First-principles data

crystal	space group	system	expt.	functional	remark	result
NaHF2	I4/mcm	Mg substituting for Na, 1 in 8	-	GGA-PBEsol	-	lattice constant a 5.196 Å; lattice constant c 6.089 Å; mean distance from the doped site to its 8 nearest neighbours 2.205 Å; change in volume per atom 3.788 %
K2B2ZrO6	R-3m, #166	-	volume = 12.83 Å³/atom (diffraction)	MACE-MPA-0 (machine-learned potential)	-	volume 14 Å³/atom
germanium(IV) sulfide	P42/nmc, #137	freestanding sheet, 1 layer thick	-	r2SCAN+D3(BJ)	-	formation energy -0.4 eV/atom
Hf4Ni4Pb3Si	P-43m, #215	-	-	SevenNet-0 (machine-learned potential)	-	shear modulus (Hill average) 36.00 GPa; Young's modulus (Hill average) 99.41 GPa; highest zone-centre vibration of the computed cell 255.3 cm⁻¹; energy of mixing from HfNiSi and HfNiPb in the F-43m structure 17.27 meV/atom
SrPbHfTiO6	I-4, #82	-	-	GGA-PBE	doubtful	hole mass (harmonic mean over directions) 1.287 m_e
germanium-I	-	-	bulk modulus = 77.2 GPa (diamond, 298 K)	GGA-PBE	-	bulk modulus 62 GPa
Pb2Sn4Se3Te3	P2/m, #10	Bi_{Sn} (site 2 of 2), sublattice concentration 1/8	-	optB88-vdW	doubtful: it includes the strain energy of another functional's geometry	substitution energy 0.7 eV
CaZn2AsSb	P3m1	-	-	GGA-PBEsol	-	formation energy -0.5 eV/atom
Sn3PtSe8	P-3m1, #164	-	-	r2SCAN+rVV10	-	calculated gap between filled and empty levels 0.192 eV
Hf5CN4	Immm, #71	-	-	GGA-PBEsol	-	density of states within about 0.4 eV of the Fermi level 0.272 states/eV per atom
W2S3Se	Pmn21, #31	freestanding sheet, N = 3 layers	-	PBE+rVV10L	doubtful	electron affinity 4.7 eV
Pd2GeSi	Pmma	-	-	GGA-PBE	-	density of states within about 0.2 eV of the Fermi level 0.244 states/eV per atom
NbW2Mo2C5	P3m1	-	-	r2SCAN+rVV10	-	density of states within about 0.4 eV of the Fermi level 0.298 states/eV per atom
Ge2N2O	Cmc21	-	volume = 13.68 Å³/atom (diffraction)	PET-OMAD-S (machine-learned potential)	-	volume 14 Å³/atom
fcc nickel	-	(111) face, 12.2 Å thick film	-	RPBE	-	net magnetic moment 0.7 μB/atom
w-boron nitride	P63mc, #186	(10-10) face, 11.0 Å thick film	-	GGA-PBEsol	-	ionization energy 6.5 eV
Bi2Sb2S3TeSe2	Pm, #6	-	-	r2SCAN+D3(BJ)	-	volume 28 Å³/atom
VNbO4	Imm2, #44	(100) face, 4.0 Å thick film	-	GGA-PBEsol	-	electron affinity 4.0 eV
TiNbSiGe	Cm	-	-	r²SCAN	-	density of states within about 0.2 eV of the Fermi level 0.418 states/eV per atom; mean Fermi velocity 5.269 10⁵ m/s
Ge6Si5C	P3m1	neutral Ge vacancy (site 2 of 6), 36-atom cell	-	GGA-PBEsol	-	density of states within about 0.4 eV of the Fermi level 0.195 states/eV per atom
distrontium cuprate	Immm, #71	(100) face, 7.1 Å thick film	-	GGA-PBE	-	work function 2.6 eV
SnSTe	P3m1, #156	neutral H_{i}, calculated in a cell of 24 atoms	-	PBE+D3(BJ)	-	largest shift of a host atom 0.171 Å
Al5BN4P2	P3m1	As substituting for P (3-fold site), 1 in 8	-	SevenNet-0 (machine-learned potential)	-	substitution energy 0.7 eV
HfWCN	P3m1, #156	neutral V_{N}, calculated in a cell of 36 atoms	-	r²SCAN	-	density of states within about 0.4 eV of the Fermi level 0.387 states/eV per atom
ScAl3N4	Pm-3m, #221	-	-	MACE-MPA-0+D3(BJ) (machine-learned potential)	-	volume 9 Å³/atom
Ga5AlSb2As4	P1	-	-	MACE-MPA-0+D3(BJ) (machine-learned potential)	-	bulk modulus 64 GPa
InCu3O2	R-3m	(0001) surface, 9.8 Å film	-	PBE+D3(BJ)	doubtful: it includes the strain energy of another functional's geometry	surface energy 0.3 J/m2
Sr6Si4Sb7Se	P1, #1	short dopant–dopant distance	-	GGA-PBEsol	doubtful: the reference from which the result counts may be unsound	interaction energy of the pair (negative for attraction) 0.710 eV
Pd2AgSn2	P3m1, #156	(11-20) face, 8.9 Å thick film	-	GGA-PBEsol	-	surface energy 1.0 J/m2
BaSr2Ti3O9	P-3m1, #164	-	-	rigid-ion Morse (force field)	-	shear modulus (Hill average) 92.46 GPa; Young's modulus (Hill average) 234.0 GPa; highest zone-centre vibration of the computed cell 787.8 cm⁻¹; energy of mixing from BaTiO3 and SrTiO3 in the Pm-3m structure 3.460 meV/atom; Poisson's ratio (Hill average) 0.266; longitudinal speed of sound in a polycrystal 7.332 km/s
Ge7C	P-43m, #215	neutral Cu_{i}, 32-atom supercell, Ge-rich conditions	-	SevenNet-l3i5 (machine-learned potential)	-	formation energy 0.4 eV
ReRu3	P63/mmc, #194	-	-	GGA-PBE	-	lattice constant a 5.472 Å; lattice constant c 4.326 Å